Compound  Space group  System  Method  Remark  Result  observed
tetragonal diiron boride  I4/mcm, tetragonal  -  r2SCAN  -  a 5.090 Å; c lattice constant 4.238 Å  a = 5.11 Å (body-centered tetragonal)
cubic dysprosia  -  -  BLYP  -  formation energy from the elements -3.73 eV atom⁻¹  formation enthalpy -446.8 kcal/mol, or -3.875 eV/atom (body-centred cubic, 298.15 K)
lutetium  P6$_3$/mmc, hexagonal  -  MS2  -  m$_{spin}$(Lu) 0.00 μ_B  -
AlB2-type ScB2  P6/mmm  -  LAK  -  modulus of elasticity in shear (isotropic) 210 GPa; Young's modulus (isotropic average) 467 GPa; aggregate Poisson's ratio 0.110; elastic constant C$_{11}$ 526 GPa; elastic constant C$_{12}$ 46.3 GPa; elastic constant C$_{13}$ 64.4 GPa  Young's modulus 480 GPa (experiment quoted from Levchenko et al.)
Mn5Si3O12  Ia-3d  -  HSE06  -  magnetic moment per atom 1.15 μ_B/atom  -
AuCu3-type In$_3$Tm  -  -  PBE0  -  cell volume per atom 24.1 A^3/atom  volume 22.10 Å³/atom (diffraction)
PdAg$_2$O$_2$  Immm, orthorhombic  -  rev-vdW-DF2  -  formation energy from the elements -0.28 eV atom⁻¹  -
rock-salt strontium oxide  -  -  PBE+D3  -  bulk modulus B 90 GPa  bulk modulus 91 GPa
GaDy$_4$SbS$_9$  Aea2, orthorhombic  -  vdW-DF2  -  a 13.876 Å; b-axis lattice constant 14.284 Å; c lattice constant 14.514 Å  a = 13.476, b = 13.81, c = 14.011 Å (293 K, diffraction, on the paper's own axes)
AlB2-type hafnium diboride  -  -  r2SCAN+rVV10  -  modulus of elasticity in shear (isotropic) 256 GPa; Young's modulus (isotropic average) 578 GPa; aggregate Poisson's ratio 0.130; elastic constant C$_{11}$ 627 GPa; elastic constant C$_{12}$ 64.4 GPa; elastic constant C$_{13}$ 126 GPa  shear modulus 228 GPa, Young's modulus 480 GPa (hexagonal), Poisson's ratio 0.12 (298 K)
chalcopyrite magnesium silicon phosphide  -  -  OFR2  -  formation energy from the elements -0.45 eV atom⁻¹  -
GdAl2  Fd-3m  -  PBE0  -  m$_{spin}$(Gd) 7.26 μ_B  -
ruthenium sesquisilicide  Pbcn, orthorhombic  -  OFR2  -  a 11.072 Å; b-axis lattice constant 8.942 Å; c lattice constant 5.531 Å  a = 10.991, b = 8.905, c = 5.495 Å (diffraction, on the paper's own axes)
delta′-Al$_3$Li  Pm$\bar{3}$m, cubic  -  AM05  -  modulus of elasticity in shear (isotropic) 47.4 GPa; Young's modulus (isotropic average) 116 GPa; aggregate Poisson's ratio 0.223; elastic constant C$_{11}$ 139 GPa; elastic constant C$_{12}$ 35.1 GPa; elastic constant C$_{13}$ 35.1 GPa  -
Re$_2$P  Pnma, orthorhombic  -  PBE0  -  a 5.503 Å; b-axis lattice constant 2.928 Å; c lattice constant 10.018 Å  a = 5.54, b = 2.939, c = 10.04 Å (diffraction, on the paper's own axes)
tetragonal rutile tin dioxide  -  -  LDA  -  highest Γ-point phonon frequency including LO-TO splitting 755 cm^-1  -
zinc-blende boron phosphide  F$\bar{4}$3m, cubic  crystal structure from r2SCAN with D4 dispersion  r2SCAN  of the electrons alone, at long wavelengths  refr. index 2.96; birefringence Δn 0.000  refractive index 2.98 (single crystal, Brewster angle at 778 nm)
cotunnite-type lead(II) bromide  Pnma, orthorhombic  -  B3LYP  -  formation energy from the elements -1.09 eV atom⁻¹  formation enthalpy -278.7 kJ/mol, or -0.9628 eV/atom (orthorhombic, 298 K)
tetraindium tritelluride  Pnnm, orthorhombic  at the r2SCAN+rVV10 geometry  G0W0 from PBE  -  computed minimum direct band gap 0.42 eV  band gap 0.48 eV (In4Se3 type, orthorhombic, direct)
alpha-magnesium bismuthide  P$\bar{3}$m1, trigonal  -  HSE06+D3  -  modulus of elasticity in shear (isotropic) 21.3 GPa; Young's modulus (isotropic average) 55.5 GPa; aggregate Poisson's ratio 0.306; elastic constant C$_{11}$ 78.2 GPa; elastic constant C$_{12}$ 41.4 GPa; elastic constant C$_{13}$ 25.5 GPa  shear modulus 13.4 GPa (resonant ultrasound spectroscopy), Young's modulus 36 GPa (by resonant ultrasound spectroscopy)
CdEuGeSe$_4$  Ama2, orthorhombic  -  HSE06+D3  -  m$_{spin}$(Eu) 6.92 μ_B  -
Cs2AgBiBr6  Fm-3m  -  r2SCAN+rVV10  -  a 11.236 Å  a = 11.29 Å (293 K, powder X-ray diffraction)
hexagonal LaBr3  P63/m  -  revPBE  -  formation energy from the elements -1.97 eV atom⁻¹  formation enthalpy -907.09 kJ/mol (298 K)
neodymium orthoferrite perovskite  -  -  B3LYP  -  cell volume per atom 12.2 A^3/atom  volume 11.82 Å³/atom (293 K, diffraction)
Mn3Sn  P63/mmc  -  vdW-DF-cx  -  longitudinal sound speed c$_l$ 4.92 km s⁻¹; shear-wave speed 2.60 km s⁻¹; Debye characteristic temperature 356 K  -
orthorhombic gadolinium orthoferrite  -  -  vdW-DF3-opt2  without LO-TO splitting  maximum zone-center phonon frequency (no LO-TO splitting) 559 cm^-1  highest zone-centre phonon 640.5 cm⁻¹ (powder, 80 K, Raman)
tetragonal bismuth oxide bromide  P4/nmm, tetragonal  -  revPBE  it relaxed far from the starting structure; without LO-TO splitting  maximum zone-center phonon frequency (no LO-TO splitting) 467 cm^-1  -
NiYSi$_3$  Cmmm, orthorhombic  -  r2SCAN+D3  -  a 3.901 Å; b-axis lattice constant 20.858 Å; c lattice constant 3.931 Å  a = 3.93, b = 21.021, c = 3.96 Å (single crystal, single-crystal X-ray diffraction, on the paper's own axes)
HgYCsSe$_3$  Cmcm, orthorhombic  at the r2SCAN+rVV10 geometry  HSE06  -  computed bandgap 2.36 eV  band gap 2.54 eV (orthorhombic, single crystal, (001) face, measured on (001) crystal face)
niobium iron antimonide  F$\bar{4}$3m, cubic  -  vdW-DF3-opt2  -  longitudinal sound speed c$_l$ 5.73 km s⁻¹; shear-wave speed 3.08 km s⁻¹; Debye characteristic temperature 394 K  Debye temperature 375 K (polycrystal, calorimetric, C/T vs T² fit below 11 K)
BGSe  Pc, monoclinic  -  AM05  -  formation energy from the elements -0.86 eV atom⁻¹  -
cobalt monophosphide  Pnma, orthorhombic  -  revPBE+D3  -  magnetic moment per atom 0.00 μ_B/atom  -